Task: estimate the GGA-PBE result for cubic cadmium(II) sulfide (space group F4̄3m, No. 216).
Answer: volume 25.9 Å³ per atom
Measurements on it find a volume of 24.81 Å³/atom (diffraction).

Q: What does DFT-LDA give for substitutional Nb on the Ti site (Nb_Ti) (site 3 of 3) in ordered Hf₀.₂₅Ti₀.₇₅Si (space group Pm, No. 6) (Nb doping level: 16.7%)?
A: The N(E) within ~0.4 eV of E_F is 0.398 states/eV per atom.

Task: estimate the PBE+D3(BJ) result for a neutral Se monovacancy (V_Se) (site 2 of 2) in γ-gallium(II) selenide (52-site supercell).
Answer: mean radial shift ⟨Δr⟩ of the defect's first neighbours (negative if inward) -0.328 angstrom and largest host-atom relaxation distance 0.385 angstrom

Q: What does RPBE give for a neutral Al monovacancy (V_Al) (next to 2 As and 2 Sb) in ordered Ga₀.₂Al₀.₈As₀.₆Sb₀.₄ (space group Cm, No. 8) (30-atom supercell, referenced to the pure elements) (remark: doubtful: it includes the strain energy of another functional's geometry)?
A: The energy of formation is 2.36 eV.

Task: estimate the HSE03 result for a nanosheet of Sc₂SeTe₂.
Answer: ionization potential (IP) 5.57 eV

Task: estimate the MACE-MPA-0 (machine-learned potential) result for a neutral S monovacancy (V_S) in galena (lead sulphide) (space group Fm3̄m, No. 225) (supercell of 32 atoms, under lead-rich conditions).
Answer: energy of formation 1.00 eV

Task: estimate the GGA-PBEsol result for the (100) surface of PbZnPF (space group P4/nmm) (5.9 Å film).
Answer: electron affinity χ 4.08 eV

Q: What does GGA-PBEsol give for a C11b tungsten disilicide(110) slab (film thickness 13.6 Å)?
A: The surface energy σ is 2.55 J/m^2.

Q: What does GGA-PBE give for substitutional Br on the O site (Br_O) in α-quartz germanium oxide (space group P3₁21, No. 152) (1-in-18 replacement) (remark: doubtful)?
A: The substitution energy is 3.85 eV.

Q: What does PET-OMAD-S (machine-learned potential) give for HfZrRu2Sb2 (space group R3m)?
A: The single-crystal elastic constant C44 is 27.43 GPa, the VRH Poisson's ratio is 0.411, the polycrystalline longitudinal sound velocity is 4.197 km s⁻¹, the aggregate shear-wave velocity V_S is 1.633 km s⁻¹ and the Debye temperature from elastic constants is 201.9 K.

Q: What does SevenNet-l3i5+D3(BJ) (machine-learned potential) give for ScInO₃ (space group R3̄, No. 148)?
A: The ΔH_f is -2.61 eV per atom.

Task: estimate the r²SCAN result for a La₃Sc(100) slab (space group Imm2, No. 44) (film thickness 7.2 Å).
Answer: work function Φ 2.78 eV

Q: What does PET-MAD-S 1.6 (machine-learned potential) give for ScSnSbTe4 (space group R3m) (remark: doubtful: it includes the strain energy of another functional's geometry)?
A: The ΔH_f is -0.63 eV per atom.

Task: estimate the PET-OMAD-S (machine-learned potential) result for In₃PSb₂ (space group P3m1, No. 156).
Answer: volume 31.4 Å³ per atom

Task: estimate the GGA-PBE result for Cd₆SeSTe₄ (space group Cm, No. 8) (remark: doubtful: the gap is so narrow that the bands may be inverted).
Answer: hole eff. mass (directional harmonic avg.) 0.123 m_0

Q: What does GGA-PBEsol give for substitutional I on the Br site (I_Br) in ordered Na₃OBr₀.₅Cl₀.₅ (space group Fm3̄m, No. 225) (1-in-4 replacement)?
A: The substitution energy is 0.58 eV.

Task: estimate the rev-vdW-DF2 result for a nanosheet of BN (boron nitride) (space group Fmm2, No. 42) (2-layer).
Answer: average nearest-neighbor distance 1.449 angstrom, thickness between the outermost atoms 3.322 angstrom and avg. interlayer spacing 3.321 angstrom

Q: What does GGA-PBEsol give for a neutral Zn monovacancy (V_Zn) in ordered Mg₀.₅Zn₀.₅Se (space group P3m1, No. 156) (36-site supercell)?
A: The mean radial shift ⟨Δr⟩ of the defect's first neighbours (negative if inward) is -0.016 angstrom and the largest host-atom relaxation distance is 0.292 angstrom.

Q: What does GGA-PBE give for substitutional C on the N site (C_N) (site 3 of 3) in Al₅GaN₆ (space group P31m, No. 157) (C doping level: 5.56%)?
A: The total magnetic moment per cell is 1 Bohr magnetons and the largest atomic spin magnetic moment is 0.170 Bohr magnetons.

Task: estimate the LAK result for substitutional Mg on the Li site (Mg_Li) in ordered Na₀.₅Li₀.₅NbO₃ (space group R3, No. 146) (1-in-4 replacement) (remark: doubtful).
Answer: total magnetic moment per cell 0.407 Bohr magnetons and largest atomic spin magnetic moment 0.134 Bohr magnetons

Task: estimate the GGA-PBE result for a Na₆PbO₅(100) slab (space group I4mm, No. 107) (film thickness 11.7 Å).
Answer: surface energy σ 0.77 J/m^2

Task: estimate the DFT-LDA result for an ordered Ga₀.₂₅Al₀.₇₅Sb(112̄0) slab (space group R3m, No. 160) (film thickness 4.4 Å) (remark: doubtful: it includes the strain energy of another functional's geometry).
Answer: surface energy σ 0.61 J/m^2

Task: estimate the GGA-PBEsol result for the (111) surface of Fe3Ge (space group Pm-3m) (6.2 Å film).
Answer: surface energy σ 1.83 J/m^2

Task: estimate the HSE06@PBE result for a LiAsSe₂(110) slab (space group C2/m, No. 12) (film thickness 10.8 Å) (remark: doubtful: the cells may differ in a second way, such as a distortion that only some of them made, so their differences needn't come from the stated change).
Answer: electron affinity χ 4.59 eV